{"formula": "Mg2GeO4", "sg": "Fd-3m", "case": "+3.6% uniaxial strain along [001]", "xc": "DFT-LDA", "calculated lowest direct bandgap [eV]": 3.149, "observed": "Mg2GeO4 (spinel, Fd-3m): optical gap 5.1 eV (film, spectroscopic ellipsometry)"}
{"formula": "tetragonal NaIn3P2Se2", "sg": "P-4m2", "xc": "DD-r²SCANH", "calculated lowest direct bandgap [eV]": 1.931}
{"formula": "trigonal ordered Cd0.2Zn0.8Te", "sg": "P3m1", "case": "-2% biaxial strain in the (0001) plane", "xc": "DD-RSH-CAM", "calculated lowest direct bandgap [eV]": 2.092}
{"formula": "monoclinic Sr4GeTeI2", "sg": "P2/m", "case": "-3% uniaxial strain along [100]", "xc": "HSE06 hybrid DFT", "calculated lowest direct bandgap [eV]": 0.751, "strain energy [meV atom⁻¹]": 4.236, "uniaxial normal stress (compression negative) [GPa]": -1.145}
{"formula": "orthorhombic GeS", "sg": "Pnma", "xc": "HSE06 hybrid DFT", "calculated lowest direct bandgap [eV]": 1.750, "observed": "smallest direct gap 1.6 eV (single crystal, room-temperature absorption)"}
{"formula": "CdB2GeO6", "sg": "R-3", "case": "on the lattice of MgB2GeO6", "xc": "HSE06 hybrid DFT", "calculated lowest direct bandgap [eV]": 6.785}
{"formula": "tetragonal Sr2ScO3Cl", "sg": "P4/nmm", "xc": "M06", "calculated lowest direct bandgap [eV]": 6.452}
{"formula": "rock salt ScN", "case": "-1.5% biaxial strain in the (110) plane", "xc": "LAK", "calculated lowest direct bandgap [eV]": 1.419, "observed": "unstrained ScN (rock-salt, Fm-3m): smallest direct gap 2.1 eV"}